{"compound": "SrMgOsO4", "space_group": "I4mm, tetragonal", "method": "r2SCAN", "volume [Å³ per atom]": 12.7}
{"compound": "WS2", "system": "sheet, biaxially strained in plane by +2%", "method": "PBE", "ionization potential [eV]": 5.58}
{"compound": "1T-TiSe2", "method": "PBE+D3(BJ)", "energy of formation [eV per atom]": -1.12}
{"compound": "CdSeO3", "space_group": "Pnma, orthorhombic", "system": "+2.4% equibiaxial strain in (010)", "method": "PBE", "energy relative to the unstrained cell [meV/atom]": 5.052, "mean in-plane stress, positive in tension [GPa]": 2.271}
{"compound": "4H-Ge", "system": "+1.5% equibiaxial strain in (0001)", "observed": "unstrained Ge (Fd-3m): volume 22.63 Å³/atom (298 K, diffraction)", "method": "PBE", "volume [Å³ per atom]": 24.6}
{"compound": "PtPdTe2S2", "space_group": "Pm, monoclinic", "method": "r2SCAN+D3(BJ)", "density of states within about 0.2 eV of the Fermi level [states/eV per atom]": 0.138}
{"compound": "TiC", "space_group": "P63/mmc", "system": "+2% biaxial strain in the (10-10) plane", "observed": "unstrained TiC (Fm-3m): volume 10.13 Å³/atom (diffraction)", "method": "GFN1-xTB (tight binding)", "volume [Å³ per atom]": 11.7}
{"compound": "ordered PbS0.75Se0.25", "space_group": "R-3m, rhombohedral", "system": "-2% equibiaxial strain in (0001)", "method": "optB88-vdW", "theoretical smallest direct gap [eV]": 0.546}
{"compound": "GeSc2Se2Te2", "space_group": "I-4m2, tetragonal", "system": "+2% equibiaxial strain in (001)", "method": "r2SCAN", "mean electron mass [electron masses]": 0.54}
{"compound": "MnTe", "space_group": "Cmcm, orthorhombic", "observed": "MnTe (P63/mmc): formation enthalpy -26.6 kcal/mol, or -0.577 eV/atom (298 K, calorimetry)", "method": "WC", "remark": "doubtful: it includes the strain energy of another functional's geometry", "energy of formation [eV per atom]": -0.01}
{"compound": "GeSc2Te4", "space_group": "R-3m, rhombohedral", "method": "rVV10", "density [g/cm³]": 5.302, "mean distance to the nearest neighbour [Å]": 2.933, "lattice constant a [Å]": 4.209, "lattice constant c [Å]": 41.21, "mean distance from the Sc site to its 6 nearest neighbours [Å]": 2.981}
{"compound": "MnFe3", "space_group": "Cmmm, orthorhombic", "method": "PBE", "energy of formation [eV per atom]": 0.04}
{"compound": "zinc-blende CdS", "space_group": "F-43m", "observed": "band gap 2.42 eV (sphalerite, 298 K)", "method": "B3LYP", "theoretical band gap [eV]": 2.38}
{"compound": "La4LuSc3O12", "space_group": "P-1, triclinic", "system": "[010]–[100] shear strain: +1.5%", "method": "PET-MAD-S 1.6+D3(BJ) (machine-learned potential)", "energy relative to the unstrained cell [meV/atom]": 0.783, "shear stress [GPa]": 1.234}
{"compound": "ZnSn2CuO4", "space_group": "P4mm", "method": "PBEsol", "density of states within about 0.2 eV of the Fermi level [states/eV per atom]": 0.417, "largest spin moment on one atom [μB]": 0.000}
{"compound": "SiPbN2F2", "space_group": "Cmmm, orthorhombic", "system": "at p = 2.5 GPa", "method": "PBEsol", "lattice constant a [Å]": 6.227, "lattice constant b [Å]": 7.448, "lattice constant c [Å]": 2.975, "density [g/cm³]": 7.251, "mean distance to the nearest neighbour [Å]": 1.889, "shortest distance from Pb to its first shell of neighbours [Å]": 2.013}